formula, symmetry, case, measured, functional, remark, result
BaGa₂Te₂S₂, Cccm, absolute temperature 600 K, -, r2SCAN+rVV10, -, median heat-carrier MFP 5.9 nm; thermal-conductivity-weighted median phonon group velocity 1.6 km/s; median τph (heat carriers) 3.6 ps
Mg₂GaO₂(BO₃), Pbam, absolute temperature 600 K, -, r2SCAN, -, κL along a 4.2 W/m-K; phonon thermal conductivity along b 4.2 W/m-K; κ_lat (c axis) 9.2 W/m-K
orthorhombic copper cadmium germanium sulfide, -, -, -, HSE06 + SOC, -, undoped electrical conductivity over relaxation time along the a axis at 900 K 0.00017 ×10¹⁸ per Ω m s; undoped electrical conductivity over relaxation time along the b axis at 900 K 0.00015 ×10¹⁸ per Ω m s; ratio of c-axis electrical conductivity to relaxation time at 900 K without doping 0.00017 ×10¹⁸ per Ω m s
CaGeO3, C2/c, at 600 K, -, r2SCAN, -, a-axis κph within one 100 nm crystallite 2.2 W/m-K; lattice thermal conductivity along the b axis within a single 100 nm grain 1.8 W/m-K; intragrain lattice thermal conductivity along c for a grain size of 100 nm 3.1 W/m-K
Zn₃Al₂Te₆, R3, absolute temperature 600 K, -, r2SCAN+rVV10, -, 50% thermal conductivity accumulation frequency at 100 nm grain size 38 cm^-1; 90% thermal conductivity accumulation frequency at 100 nm grain size 75 cm^-1
AsSe2, C2, -, -, r2SCAN+rVV10 and r2SCAN, -, stiffness coefficient c11 85.1 GPa; stiffness coefficient c12 20.1 GPa; stiffness coefficient c13 16.7 GPa; stiffness coefficient c22 26.9 GPa; stiffness coefficient c23 5.2 GPa; stiffness coefficient c33 22.2 GPa
TeF₄ (tellurium tetrafluoride), P2₁2₁2₁, -, -, r2SCAN+rVV10 and r2SCAN, -, frequency of the strongest Raman-active phonon 634 cm^-1; percentage of the total Raman spectral area in the strongest line 35; Raman scattering efficiency S of the strongest mode 220 ×10⁻⁹ per cm per sr; Raman efficiency summed over all modes 640 ×10⁻⁹ per cm per sr; average ion-clamped dielectric constant 2.70
LiPrGe, P6̄2m, mobile holes (h⁺), -, r2SCAN + SOC, "The undoped crystal's own electrons and holes change the coefficient by 10 μV/K or more up to 10²⁰ per cm³ at 300 K, up to 10²⁰ at 600 K and up to 10²¹ at 900 K, and the second set's often at heavier doping and lower temperature too. Those values, of which some even have their sign reversed, hang on the overlap, and on giving electrons and holes the same relaxation time. r2SCAN can close a real gap. In the DFT code and without spin-orbit coupling, HSE06 gives these bands no gap", (S²σ/τ)_max at T = 300 K subject to abs(S) ≥ 100 μV/K 7.4 ×10¹⁰ W/(m K² s)
brannerite-type manganese metavanadate, C2/m, -, -, r2SCAN+U, -, rms vibrational amplitude of Mn in the a direction at 298 K 0.094 Å; square root of the b-axis mean-square displacement of Mn at 298 K 0.090 Å; Mn c-axis RMS displacement at 298 K 0.082 Å; rms vibrational amplitude of V in the a direction at 298 K 0.073 Å; square root of the b-axis mean-square displacement of V at 298 K 0.061 Å; V c-axis RMS displacement at 298 K 0.070 Å
AgPtF₆, P1̄, -, -, r2SCAN, "may be too low, without LO-TO splitting", maximum phonon wavenumber 599 cm^-1
Co₂Si(P₂O₇)₂, C2/c, -, -, r2SCAN+U, -, enthalpy of formation -2.36 eV/atom
NbSe2Cl2, P-1, -, -, r2SCAN+rVV10, without LO-TO splitting, maximum zone-center phonon frequency (no LO-TO splitting) 353 cm^-1
Ca₂Ag₃TaO₆, C2/m, conduction-band electrons, -, r2SCAN + SOC, -, "Seebeck coefficient (1e+18 cm⁻³ doping, 900 K) -593 μV K⁻¹; Seebeck coefficient (1e+19 cm⁻³ doping, 900 K) -396 μV K⁻¹; Seebeck coefficient (1e+20 cm⁻³ doping, 900 K) -208 μV K⁻¹; Seebeck coefficient (1e+21 cm⁻³ doping, 900 K) -84 μV K⁻¹"
Mo2C, P-31m, -, Mo2C (Pbcn): bulk modulus 307 GPa (by high-pressure x-ray diffraction), r2SCAN, -, pressure shift rate of the highest-frequency vibrational mode 3.7 cm-1/GPa; mode Grüneisen parameter of the highest-frequency phonon 1.71; minimum of −∂ln ωi/∂ln V over modes with ωi ≥ 50 cm-1 0.77; bulk modulus of elasticity 310 GPa
TiAl2, Cmmm, -, -, r2SCAN, -, mean onsite force constant of the titanium atoms 165 N/m; mean onsite force constant of the aluminum atoms 131 N/m
Ta₄Co₅As₅, I4̄, conduction-band electrons, -, r2SCAN + SOC, "The undoped crystal's own electrons and holes change the coefficient by 10 μV/K or more up to 10¹⁸ per cm³ at 900 K, and the second set's often at heavier doping and lower temperature too. Those values hang on the gap, and on giving electrons and holes the same relaxation time. r2SCAN usually makes a gap too narrow. HSE06 gives these bands a gap of 1.81 eV", "Seebeck coefficient (1e+18 cm⁻³ doping, 900 K) -754 μV K⁻¹; Seebeck coefficient (1e+19 cm⁻³ doping, 900 K) -620 μV K⁻¹; Seebeck coefficient (1e+20 cm⁻³ doping, 900 K) -422 μV K⁻¹; Seebeck coefficient (1e+21 cm⁻³ doping, 900 K) -226 μV K⁻¹"